First-principles data

At the PBE+D3(BJ) level, γ-InSe [R3m] shows a CBM effective mass of 0.06 m_e. As measured, it has an electron mass of 0.081 m_e (layered, along c, cyclotron resonance).
According to LDA, a nanosheet of rhombohedral HfZrTiS6 [R3] (thickness of 2 layers) has a CBM effective mass of 0.53 m_e.
At the r²SCAN level, a nanosheet of ordered AlTe0.5Se0.375S0.125 shows a CBM effective mass of 0.46 m_e.
At the GGA-PBE level, cubic ordered AlSb0.75As0.25 [P-43m] shows a CBM effective mass of 0.17 m_e.
At the GGA-PBEsol level, monoclinic ordered In0.2Al0.6Ga0.2Sb [Pm] shows a CBM effective mass of 0.13 m_e.
According to r²SCAN, tetragonal ordered HfSn0.25Ge0.25Si0.5O4 [P-4m2] has a CBM effective mass of 0.72 m_e.
At the r²SCAN level, ferroelectric LiNbO3 [R3c] (remark: doubtful: the result may have an error that comes from the set-up or the analysis) shows a CBM effective mass of 1.09 m_e.
According to GGA-PBEsol, orthorhombic ordered Hf0.5Zr0.5SnS4 [C222] has a CBM effective mass of 0.65 m_e.
According to PBE+D3(BJ), monoclinic ordered Cs2HgTe0.5S1.5 [Pm] has a CBM effective mass of 0.52 m_e.
According to LDA, orthorhombic Cs2Rb3KBr6 [Cmmm] has a CBM effective mass of 0.29 m_e.
According to GLLB-SC, monoclinic ordered WS1.5Se0.5 [Cm] (remark: doubtful) has a CBM effective mass of 0.53 m_e.
At the LDA level, monoclinic Sb2S3 [C2/m] shows a CBM effective mass of 0.26 m_e.